Crystal	Space group	System	Theory	Remark	Result	measured
ordered Ba₀.₅Sr₀.₅TiO₃	Amm2	N_O (site 4 of 4), doped with 16.7% nitrogen	GGA-PBE	-	net spin magnetisation per cell 1 μ_B; largest local magnetic moment (spin contribution) 0.253 μ_B	-
InGaBAl3N6	Cm	-	GGA-PBE	-	mass density 4.617 g/cm³; nearest-neighbor distance averaged over all atoms 1.815 Å; cell parameter a 16.26 Å; b 3.126 Å; c lattice constant 5.098 Å; conventional unit cell angle β 90.34 °	-
ordered Ga₀.₈Al₀.₂N(100) surface	I4̄	3.5 Å thick	HSE06@PBE	-	calculated bandgap 1.5 eV	Ga0.8Al0.2N (alloy, wurtzite, P63mc): band gap 3.88 eV (film, 295 K, optical transmission)
rock-salt rubidium chloride	Fm3̄m	V_Cl×, 32 atoms/cell	HSE	doubtful	net spin magnetisation per cell 1 μ_B	-